Computed values

Cd5ZnS3Se3 (space group P3m1); PET-OMat-S (machine-learned potential); lowest zone-centre optic mode frequency (negative when imaginary) 23.61 cm-1
GaAlCO (space group P63mc, #186); DFT (PBEsol); Debye temperature (elastic) 654.1 K
TiSSe (space group P3m1, #156); PBE+D3(BJ); lowest zone-centre optic mode frequency (negative when imaginary) 133.4 cm-1
KSnP (space group P63mc); DFT (PBEsol); lowest zone-centre optic mode frequency (negative when imaginary) 40.99 cm-1
MgPb5Se3Te3 (space group P3m1); optB86b-vdW; cell volume per atom 38.7 Å3/atom
In8SeSTe6 (space group Cmm2, #35), -1.5% uniaxial deformation along [010]; PET-OMat-S (machine-learned potential); energy relative to the unstrained structure 0.692 meV/atom; applied uniaxial stress (σ > 0 for tension) -0.455 GPa
SnSi3C2Ge2 (space group P3m1, #156); MACE-MPA-0 (machine-learned potential); cell volume per atom 16.0 Å3/atom
tetragonal CsPb2Cl5, under 2 GPa; DFT (PBEsol); lattice parameter a 7.900 angstrom; c-axis length 13.77 angstrom; mass per unit volume 5.598 g/cm^3; mean nearest-neighbor separation 2.879 angstrom; distance from lead to the closest atom in its first coordination shell 2.776 angstrom; d_max from Pb to its first coordination shell 3.069 angstrom [lab value: CsPb2Cl5 (I4/mcm) at ambient pressure: a = 8.13, c = 14.767 Å (powder XRD)]
ordered In0.25Al0.75Sb (space group Amm2, #38), +1% uniaxial deformation along [001]; GLLB-SC; hole eff. mass (directional harmonic avg.) 0.150 m_0
V2Mo11Co13 (space group R-3m, #166); DFT (PBE); lattice parameter a 4.760 angstrom; c-axis length 50.84 angstrom
Ga4Al4N7As (space group Pm, #6), +1.6% uniaxial deformation along [100]; DFT (PBE); lattice parameter a 5.780 angstrom; cell length b 3.229 angstrom; c-axis length 10.93 angstrom; mass per unit volume 4.619 g/cm^3; mean nearest-neighbor separation 1.964 angstrom; distance from nitrogen to the closest atom in its first coordination shell 1.868 angstrom
SnGe2O6 (space group C222); SevenNet-0 (machine-learned potential) (remark: without LO-TO splitting); top zone-centre optical mode 964 cm-1